{"compound": "AlCo3Ag", "space_group": "R3m", "method": "DFT-r2SCAN", "D_calc [g/cm3]": 8.079, "mean distance to the closest neighbouring atom [Å]": 2.497, "lattice constant a [Å]": 2.657, "cell parameter along the c axis [Å]": 31.43, "average of the 12 shortest interatomic distances from the Al site [Å]": 2.588}
{"compound": "1T-PdSe2", "space_group": "P-3m1", "system": "+2% uniaxial strain along [1-100]", "measured": "unstrained PdSe2 (layered pentagonal, Pbca): band gap = 0.49 eV (300 K, photoconductor spectral response)", "method": "HSEsol", "computed electronic band gap [eV]": 0.00}
{"compound": "tetragonal Lu4CuIn3", "space_group": "P4/mmm", "system": "+2.4% biaxial strain in the (001) plane", "method": "DFT-r2SCAN", "remark": "doubtful", "electronic density of states near the Fermi level (within about 0.2 eV) [states/eV per atom]": 0.589, "E_strained − E_unstrained [meV atom⁻¹]": 5.558}
{"compound": "orthorhombic CoNiCu3", "space_group": "Imm2", "method": "rMS-RPBEl", "electronic density of states near the Fermi level (within about 0.2 eV) [states/eV per atom]": 0.467, "spin polarization near E_F [%]": -27.26, "maximum site-projected spin moment [μ_B]": 1.865}
{"compound": "monoclinic AgHgInTe3", "space_group": "Cc", "method": "PET-OMat-S (machine-learned potential)", "formation energy from the elements [eV per atom]": -0.25}
{"compound": "trigonal BaRhAsO6", "space_group": "P-31c", "method": "PBEsol+DMFT", "long-time d-shell moment in the paramagnet (maximum over sites) [μ_B]": 1.300, "instantaneous d-shell moment (maximum over sites) [μ_B]": 1.824}
{"compound": "C10H2F4O2S", "space_group": "P-1", "measured": "volume = 11.88 Å³/atom (120 K, diffraction)", "method": "rVV10", "average volume per atom [Å³/atom]": 11.5}
{"compound": "rhombohedral Pt3O8", "space_group": "R-3", "method": "DFT-PBEsol", "average volume per atom [Å³/atom]": 10.5}
{"compound": "monoclinic C3H9ClSi", "space_group": "P21/m", "system": "at 4 GPa", "method": "r2SCAN+D3(BJ)", "CBM effective mass [mₑ]": 1.11}
{"compound": "tetragonal ordered Ge0.5Sn0.5S0.25Te0.75", "space_group": "P4mm", "method": "v2-sregTM", "median optical excitation energy [eV]": 1.518}
{"compound": "tetragonal CsMg4PAs2", "space_group": "P4/mmm", "method": "DFT-PBEsol", "formation energy from the elements [eV per atom]": -0.66}
{"compound": "monoclinic ordered GaP0.6As0.4", "space_group": "C2", "method": "DFT-r2SCAN", "average volume per atom [Å³/atom]": 21.2}